| compound | symmetry | system | experiment | method | remark | theoretical band gap Eg [eV] |
|---|---|---|---|---|---|---|
| Zr2PdH2 | - | (100) film, about 8 Å thick, with F for the outermost H | - | HSE | - | 0.00 |
| Zr4NiS8 | C2/m | - | - | HSE | - | 0.00 |
| Mg3WN3 | Cmcm | (001) facet, 8.9 Å thick | - | GGA-PBEsol | - | 0.00 |
| Ta2Nb | P-3m1 | (10-10) facet, 4.0 Å thick | - | LDA (VWN) | - | 0.00 |
| Be2Nd2SiO7 | P-421m | (100) facet, 3.7 Å thick | - | HISS | - | 5.68 |
| HfZr2TiN4 | P-6m2 | (11-20) surface, 4.6 Å film | - | HSE | - | 0.00 |
| LaCuS2 | Pnma | - | - | sX-LDA | - | 2.58 |
| HfPtS3Se | Pm | - | - | HSE06+D3 | - | 1.53 |
| Au3Cu | Pmmn | (100) facet, 11.6 Å thick | bulk Au3Cu (ordered L1_2, Pm-3m): band gap = 0 eV (metallic, no gap) | GGA-PBEsol | - | 0.00 |
| BaPdAg2Ga4 | R-3m | (10-10) surface, 3.8 Å film | - | r²SCAN | - | 0.00 |
| K2HfH6 | P-62m | (10-10) facet, 5.4 Å thick | - | HSE | - | 3.66 |
| Sr2Sn | - | (001) film, about 10 Å thick, with Eu for the outermost Sr | - | HSE | - | 0.48 |
| TaRh2Al | P4/mmm | - | - | BEEF-vdW | - | 0.00 |
| La3AgO6 | P2/m | (110) surface, 6.4 Å film | - | GGA-PBEsol | - | 1.36 |
| CeAgAs2 | P4/nmm | - | - | HSE03 | - | 0.00 |
| MgTi5N6 | C2/m | (010) facet, 13.4 Å thick | - | HSE | - | 0.00 |
| Hf2ZrC3 | I4/mmm | (110) facet, 6.9 Å thick | - | HSE | - | 0.00 |
| HgMnF6 | C2/m | - | - | r²SCAN+D3(BJ) | doubtful: the cells may be in different spin or electronic states, so their differences needn't come from the stated change | 2.73 |
| RhMnSe4 | P2/m | 2D slab, thickness of 2 layers | - | PBEsol+DMFT | - | 0.00 |
| Rb | I4/mmm | (001) facet, 5.3 Å thick | bulk Rb (Im-3m): band gap = 0 eV (a metal, no gap) | HISS | - | 0.00 |
| BaSnCuSe3 | P21/m | (010) facet, 8.3 Å thick | - | HSE | doubtful: the cells may differ in a second way, such as a distortion that only some of them made, so their differences needn't come from the stated change | 1.16 |
| Cd2Zn4S2Te3Se | Cm | - | - | mTASK | - | 2.16 |
| Fe5Sn | P-3m1 | (10-10) facet, 7.1 Å thick | - | HSE | - | 0.00 |
| MoCoP | Pnma | (100) facet, 11.5 Å thick | - | LDA | - | 0.00 |